1. NaFeO2 in P3121: PBE cell volume per atom 13.6 Å³ per atom; vs measured: NaFeO2 (Pna21): volume = 13.60 Å³/atom (diffraction)
2. W3Si6C6N14 in P-62m, non-spin-polarized: r2SCAN+rVV10 cell volume per atom 9.8 Å³ per atom
3. orthorhombic ZnSiN2: r2SCAN+rVV10 cell volume per atom 10.2 Å³ per atom
4. Cs13Fe2O5 in P2: r²SCAN cell volume per atom 61.3 Å³ per atom
5. CdBrF in Pnma: HSEsol cell volume per atom 22.8 Å³ per atom
6. BaBeCoO4 in P63: r2SCAN+U cell volume per atom 13.9 Å³ per atom
7. LiMoF4 in Cmmm: r²SCAN cell volume per atom 11.6 Å³ per atom
8. NiPO4 in P3121: r²SCAN cell volume per atom 12.8 Å³ per atom
9. Rb3CuAu2Bi2 in C2/m: r2SCAN+rVV10 cell volume per atom 32.2 Å³ per atom
10. Cs2CuInBr6 in R-3m: r2SCAN+rVV10 cell volume per atom 31.4 Å³ per atom
11. Rb2Ag2F5 in P4/mmm: r²SCAN cell volume per atom 18.6 Å³ per atom
12. LuBi2O4I in P4/mmm: HSE06 cell volume per atom 18.1 Å³ per atom; vs measured: volume = 17.89 Å³/atom (diffraction)